DFT results

orthorhombic NiAl (No. 65) | DFT (PBEsol) | lattice constant a: 4.890 Å | unit cell dimension b: 8.465 Å | unit-cell parameter c: 3.970 Å | ρ_calc: 5.194 g/cm^3 | mean nearest-neighbour distance: 2.437 Å | mean interatomic distance between nickel and its 10 nearest neighbouring atoms: 2.441 Å; vs experimental value: NiAl (B2, Pm-3m): density = 5.9 g/cm³
tetragonal ordered PbSe0.5Te0.5 (No. 129) | r2SCAN meta-GGA | lattice constant a: 4.504 Å | unit-cell parameter c: 12.72 Å | ρ_calc: 7.991 g/cm^3 | mean nearest-neighbour distance: 3.100 Å
LaAuSe2 (C2/m), -2% biaxial strain in the (001) plane | r2SCAN meta-GGA | lattice constant a: 7.540 Å | unit cell dimension b: 4.747 Å | unit-cell parameter c: 7.050 Å | ρ_calc: 6.849 g/cm^3 | mean nearest-neighbour distance: 2.567 Å | shortest Se–neighbor distance in the first coordination shell: 2.418 Å
brownmillerite In2Sr2O5 | r2SCAN meta-GGA | lattice constant a: 15.86 Å | unit cell dimension b: 6.067 Å | unit-cell parameter c: 5.837 Å | ρ_calc: 5.735 g/cm^3 | mean nearest-neighbour distance: 2.164 Å | shortest In–neighbor distance in the first coordination shell: 2.026 Å; vs experimental value: a = 15.84, b = 6.049, c = 5.81 Å (diffraction, on the paper's own axes)
orthorhombic ZnMgSSe (No. 25), at 1 GPa | r2SCAN meta-GGA | lattice constant a: 3.960 Å | unit cell dimension b: 3.995 Å | unit-cell parameter c: 5.650 Å | ρ_calc: 3.729 g/cm^3 | mean nearest-neighbour distance: 2.399 Å | shortest Se–neighbor distance in the first coordination shell: 2.441 Å
tetragonal Ag5Hf (No. 123), -1% biaxial strain in the (001) plane | r2SCAN meta-GGA | lattice constant a: 2.932 Å | unit-cell parameter c: 12.46 Å | ρ_calc: 11.13 g/cm^3 | mean nearest-neighbour distance: 2.906 Å | shortest Ag–neighbor distance in the first coordination shell: 2.895 Å | longest Ag–neighbour distance in the first coordination sphere: 3.001 Å
tetragonal AlBAs2 (No. 115) | r2SCAN meta-GGA | lattice constant a: 3.662 Å | unit-cell parameter c: 10.76 Å | ρ_calc: 4.317 g/cm^3 | mean nearest-neighbour distance: 2.245 Å | shortest As–neighbor distance in the first coordination shell: 2.162 Å | longest As–neighbour distance in the first coordination sphere: 2.402 Å
AlGaNP (P1), +1.5% uniaxial strain along [100] | r2SCAN meta-GGA | lattice constant a: 6.118 Å | unit cell dimension b: 6.032 Å | unit-cell parameter c: 6.159 Å | ρ_calc: 3.824 g/cm^3 | mean nearest-neighbour distance: 2.051 Å | shortest P–neighbor distance in the first coordination shell: 2.248 Å
monoclinic NiCuGe3O8 (No. 8), -2.25% biaxial strain in the (100) plane | HSE06 hybrid DFT | lattice constant a: 9.904 Å | unit cell dimension b: 5.530 Å | unit-cell parameter c: 4.806 Å | ρ_calc: 6.003 g/cm^3 | mean nearest-neighbour distance: 1.866 Å | shortest O–neighbor distance in the first coordination shell: 1.805 Å
CaPd2P4 (I4/mmm) | r2SCAN meta-GGA | lattice constant a: 6.976 Å | unit-cell parameter c: 5.448 Å | ρ_calc: 4.719 g/cm^3 | mean nearest-neighbour distance: 2.367 Å | mean interatomic distance between phosphorus and its 4 nearest neighbouring atoms: 2.276 Å
tetragonal CuPdSr2N (No. 123) | DFT (PBEsol) | lattice constant a: 5.243 Å | unit-cell parameter c: 3.658 Å | ρ_calc: 5.933 g/cm^3 | mean nearest-neighbour distance: 2.419 Å
Cu3Ga2 (C2/m) | DFT (PBEsol) | lattice constant a: 8.180 Å | unit cell dimension b: 3.634 Å | unit-cell parameter c: 5.886 Å | ρ_calc: 8.637 g/cm^3 | mean nearest-neighbour distance: 2.530 Å | angle between the a and c axes of the conventional cell: 133.5 degrees
tetragonal ordered Ba0.25Sr0.75S (No. 123) | HSE06 hybrid DFT | lattice constant a: 4.346 Å | unit-cell parameter c: 12.26 Å | ρ_calc: 3.788 g/cm^3 | mean nearest-neighbour distance: 3.014 Å
orthorhombic Cu2GeSe3 (Imm2), +0.5% biaxial strain in the (010) plane | r2SCAN meta-GGA | lattice constant a: 4.007 Å | unit cell dimension b: 11.68 Å | unit-cell parameter c: 5.565 Å | ρ_calc: 5.567 g/cm^3 | mean nearest-neighbour distance: 2.390 Å | shortest Se–neighbor distance in the first coordination shell: 2.378 Å; vs experimental value: Cu2GeSe3 (Imm2): a = 5.589, c = 5.485 Å (298 K, on the paper's own axes); unstrained Cu2GeSe3 (Imm2): density = 5.57 g/cm³
tetragonal V2Ti (No. 139) | r2SCAN meta-GGA | lattice constant a: 3.069 Å | unit-cell parameter c: 9.298 Å | ρ_calc: 5.678 g/cm^3 | mean nearest-neighbour distance: 2.581 Å
monoclinic HfSe3 (No. 11), +1.5% uniaxial strain along [010] | r²SCAN+D3(BJ) | lattice constant a: 5.385 Å | unit cell dimension b: 3.780 Å | unit-cell parameter c: 9.419 Å | ρ_calc: 7.260 g/cm^3 | mean nearest-neighbour distance: 2.535 Å | shortest Hf–neighbor distance in the first coordination shell: 2.717 Å; vs experimental value: HfSe3 (P21/m): a = 5.379 Å (295 K, powder X-ray diffraction, on the paper's own axes)
orthorhombic InSc2N3 (No. 71) | r2SCAN meta-GGA | lattice constant a: 3.238 Å | unit cell dimension b: 4.568 Å | unit-cell parameter c: 9.643 Å | ρ_calc: 5.746 g/cm^3 | mean nearest-neighbour distance: 2.244 Å | shortest Sc–neighbor distance in the first coordination shell: 2.225 Å
orthorhombic CrTi2 (No. 63), -1% biaxial strain in the (001) plane | r2SCAN meta-GGA | lattice constant a: 3.037 Å | unit cell dimension b: 12.70 Å | unit-cell parameter c: 4.638 Å | ρ_calc: 5.486 g/cm^3 | mean nearest-neighbour distance: 2.432 Å | shortest Cr–neighbor distance in the first coordination shell: 2.426 Å
FeB-type HfSi | r2SCAN meta-GGA | lattice constant a: 6.866 Å | unit cell dimension b: 3.773 Å | unit-cell parameter c: 5.225 Å | ρ_calc: 10.14 g/cm^3 | mean nearest-neighbour distance: 2.577 Å | mean interatomic distance between silicon and its 9 nearest neighbouring atoms: 2.681 Å; vs experimental value: a = 6.889, b = 3.772, c = 5.223 Å (diffraction, on the paper's own axes), density = 10.27 g/cm³ (FeB type)
orthorhombic MnMoNbTa (No. 44) | r2SCAN meta-GGA | lattice constant a: 4.439 Å | unit cell dimension b: 4.440 Å | unit-cell parameter c: 6.274 Å | ρ_calc: 11.40 g/cm^3 | mean nearest-neighbour distance: 2.718 Å | mean interatomic distance between molybdenum and its 8 nearest neighbouring atoms: 2.718 Å
Ge5Si3 (Cm), +1% biaxial strain in the (010) plane | HSE06 hybrid DFT | lattice constant a: 13.22 Å | unit cell dimension b: 3.933 Å | unit-cell parameter c: 6.906 Å | ρ_calc: 4.200 g/cm^3 | mean nearest-neighbour distance: 2.421 Å | shortest Si–neighbor distance in the first coordination shell: 2.412 Å
monoclinic PtSrBaO3 (No. 12) | r2SCAN meta-GGA | lattice constant a: 13.58 Å | unit cell dimension b: 4.006 Å | unit-cell parameter c: 7.555 Å | ρ_calc: 7.875 g/cm^3 | mean nearest-neighbour distance: 2.210 Å | angle between the a and c axes of the conventional cell: 106.1 degrees
monoclinic La3GeSe2 (No. 12) | r2SCAN meta-GGA | lattice constant a: 7.558 Å | unit cell dimension b: 13.12 Å | unit-cell parameter c: 4.383 Å | ρ_calc: 6.072 g/cm^3 | mean nearest-neighbour distance: 3.062 Å | mean interatomic distance between selenium and its 6 nearest neighbouring atoms: 3.108 Å
tetragonal Zn2AgY3 (No. 123) | r2SCAN meta-GGA | lattice constant a: 3.577 Å | unit-cell parameter c: 10.79 Å | ρ_calc: 6.080 g/cm^3 | mean nearest-neighbour distance: 3.093 Å
trigonal TiSn4S4Se6 (No. 156), at 1 GPa | r²SCAN+D3(BJ) | lattice constant a: 3.699 Å | unit-cell parameter c: 29.66 Å | ρ_calc: 5.315 g/cm^3 | mean nearest-neighbour distance: 2.603 Å | shortest Sn–neighbor distance in the first coordination shell: 2.580 Å | longest Sn–neighbour distance in the first coordination sphere: 2.674 Å
Rb2PdF5 (P4/mmm) | r2SCAN meta-GGA | lattice constant a: 6.047 Å | unit-cell parameter c: 4.221 Å | ρ_calc: 4.006 g/cm^3 | mean nearest-neighbour distance: 2.241 Å | shortest Rb–neighbor distance in the first coordination shell: 3.009 Å | longest Rb–neighbour distance in the first coordination sphere: 3.023 Å
orthorhombic Cd3MgSeTe3 (No. 25) | r2SCAN meta-GGA | lattice constant a: 4.550 Å | unit cell dimension b: 4.558 Å | unit-cell parameter c: 12.73 Å | ρ_calc: 5.180 g/cm^3 | mean nearest-neighbour distance: 2.753 Å
orthorhombic ordered Sc0.75Ga0.25N (No. 65) | r2SCAN meta-GGA | lattice constant a: 6.233 Å | unit cell dimension b: 8.995 Å | unit-cell parameter c: 3.142 Å | ρ_calc: 4.912 g/cm^3 | mean nearest-neighbour distance: 2.198 Å | shortest Ga–neighbor distance in the first coordination shell: 2.171 Å
Pb4SSe2Te (Cmmm) | DFT (PBEsol) | lattice constant a: 8.672 Å | unit cell dimension b: 12.27 Å | unit-cell parameter c: 4.340 Å | ρ_calc: 8.242 g/cm^3 | mean nearest-neighbour distance: 3.016 Å
tetragonal ZrCu4S4 (No. 121), -1.6% biaxial strain in the (110) plane | r2SCAN meta-GGA | lattice constant a: 5.537 Å | unit-cell parameter c: 10.57 Å | ρ_calc: 4.857 g/cm^3 | mean nearest-neighbour distance: 2.298 Å | shortest Zr–neighbor distance in the first coordination shell: 2.386 Å | longest Zr–neighbour distance in the first coordination sphere: 2.403 Å
epsilon-InAu3, -0.75% biaxial strain in the (001) plane | r2SCAN meta-GGA | lattice constant a: 4.657 Å | unit cell dimension b: 5.976 Å | unit-cell parameter c: 5.261 Å | ρ_calc: 16.01 g/cm^3 | mean nearest-neighbour distance: 2.899 Å | shortest In–neighbor distance in the first coordination shell: 2.895 Å; vs experimental value: InAu3 (Pmmn): a = 4.746, b = 5.864, c = 5.168 Å (X-ray diffraction, on the paper's own axes)
tetragonal Al2BP2As (No. 119), -2.4% biaxial strain in the (001) plane | r2SCAN meta-GGA | lattice constant a: 3.567 Å | unit-cell parameter c: 16.50 Å | ρ_calc: 3.189 g/cm^3 | mean nearest-neighbour distance: 2.212 Å | shortest Al–neighbor distance in the first coordination shell: 2.323 Å | longest Al–neighbour distance in the first coordination sphere: 2.365 Å